First-principles data

Compound  Symmetry  Case  Functional  Remark  Result  lab value
HfZrSe4  P2_1/m  -3% uniaxial strain along [100]  r²SCAN  -  longest Se–neighbour distance in the first coordination sphere 2.975 Å; ⟨ε_⊥⟩ 0.960 %  -
HfTiS4  P2/m  -  PBE+D3(BJ)  -  average Ti-site bond length (6 nearest neighbors) 2.437 Å  -
Gd2LaCo2  R-3  -  PBE+U  -  net magnetic moment μ 2.89 Bohr magnetons per atom  -
InAlN2  P3m1  -  GGA-PBEsol  -  ρ 5.461 g/cm³; mean NN distance 1.963 Å; lattice parameter along the a axis 3.311 Å; cell length c 21.75 Å; average In-site bond length (4 nearest neighbors) 2.113 Å  -
CdHgSeTe  R3m  +1% biaxial strain in the (0001) plane  Stillinger-Weber (force field)  -  average volume per atom 31.0 A^3/atom  -
MgZn3O4  I-42m  -  PET-OMat-S (machine-learned potential)  -  average volume per atom 12.3 A^3/atom  -
ScCdInO4  R3m  at 2.5 GPa  GGA-PBEsol  without LO-TO splitting  top zone-centre optical mode 591 cm-1  -
IrCo2NiCu4  P4/mmm  -  GGA-PBEsol  -  average volume per atom 11.4 A^3/atom  -
NbRhCoAg  Pmmm  +2% biaxial strain in the (001) plane  GGA-PBEsol  -  average volume per atom 14.4 A^3/atom  -
HfZr3C4  Pm-3m  +2% uniaxial strain along [111]  GGA-PBEsol  -  electronic density of states near the Fermi level (within about 0.2 eV) 0.134 states/eV per atom; total energy per atom referenced to zero strain 5.874 meV atom⁻¹; longitudinal stress in uniaxial tension (+) or compression (−) 7.926 GPa  -
Ge3Sn2SiN8  Pm  +3% uniaxial strain along [100]  GGA-PBEsol  -  effective mass of electrons 0.23 m0  -
MnPS3  -  2D sheet, +1.5% biaxial strain in its plane  HSEsol  -  ionization energy 6.46 eV  -
Cr2WVN4  P3m1  -  PW91  doubtful: it includes the strain energy of another functional's geometry  formation energy -0.83 eV/atom  -
B2 CoAl  Pm-3m  at 6 GPa  CHGNet 0.3.0 (machine-learned potential)  -  average volume per atom 11.2 A^3/atom  -
SiSn  P63/mmc  -  GGA-PBE  -  average volume per atom 22.9 A^3/atom  -
Sr2HfTiO6  Pmm2  -  GGA-PBEsol  doubtful: it includes the strain energy of another functional's geometry  formation energy -3.29 eV/atom  -
YInGa2O6  Cm  +1.2% uniaxial strain along [100]  PET-OMAD-S (machine-learned potential)  -  average volume per atom 12.3 A^3/atom  -
Cd4SSe2Te  P3m1  -  GGA-PBEsol  doubtful  c44 11.87 GPa; Poisson's ratio (Hill) 0.394; isotropic aggregate V_P 3.415 km s⁻¹; transverse elastic wave velocity in the polycrystal 1.431 km s⁻¹; θ_D from elastic constants 157.4 K  -
Li2TaNbO6  R-3  -0.75% uniaxial strain along [0001]  GGA-PBE  -  ⟨ε_⊥⟩ 0.232 %  -
FeGaO2Br2  -  2D sheet, on the lattice of FeGaO2Cl2  HSE06  -  highest spin moment of any atom 4.086 μB  -
SrTiO3  Pm-3m  on the lattice of SrHfO3  MACE-MPA-0 (machine-learned potential)  -  bulk modulus B_0 88 GPa  unstrained SrTiO3 (cubic perovskite, Pm-3m): bulk modulus = 173.3 GPa
ScAu2  P6/mmm  at 3 GPa  vdW-DF-cx  -  average volume per atom 18.0 A^3/atom  -
wurtzite AlN  -  -  r²SCAN  -  average volume per atom 10.4 A^3/atom  volume = 10.43 Å³/atom (diffraction)
eta-AuSn4  Ccce  -  GGA-PBEsol  -  average volume per atom 24.7 A^3/atom  AuSn4 (Aea2): volume = 24.84 Å³/atom (diffraction)
FeCoTe2  Imm2  +1.2% biaxial strain in the (001) plane  GGA-PBEsol  -  average volume per atom 17.4 A^3/atom  -
Cu2InAlO4  P-3m1  +2% biaxial strain in the (10-10) plane  GW (G0W0@PBE)  -  calculated minimum direct band gap 2.377 eV  -
InScNP  P3m1  +1.5% biaxial strain in the (0001) plane  PET-OMAD-S (machine-learned potential)  without LO-TO splitting  top zone-centre optical mode 471 cm-1  -
rock-salt InN  -  at 10 GPa  GGA-PBEsol  -  lattice parameter along the a axis 4.577 Å; ρ 8.927 g/cm³; mean NN distance 2.288 Å; average In-site bond length (6 nearest neighbors) 2.288 Å  InN (hexagonal, P63mc) at ambient pressure: density = 6.88 g/cm³ (298 K)
Ni4SiGe3  Pmn2_1  -  SCAN  doubtful: it includes the strain energy of another functional's geometry  formation energy -0.39 eV/atom  -
HfMoSe5  I4mm  -  GGA-PBE  -  frequency of the lowest Γ-point optical mode (negative values denote imaginary frequencies) -33.21 cm-1  -
Cu3TeS3Cl  R3m  -1.6% biaxial strain in the (0001) plane  GGA-PBE  without LO-TO splitting  top zone-centre optical mode 347 cm-1  unstrained Cu3TeS3Cl (R3m): highest zone-centre phonon = 359 cm⁻¹ (powder, Raman)
AgGeF6  P-1  -  LDA  doubtful  frequency of the lowest Γ-point optical mode (negative values denote imaginary frequencies) 117.5 cm-1  -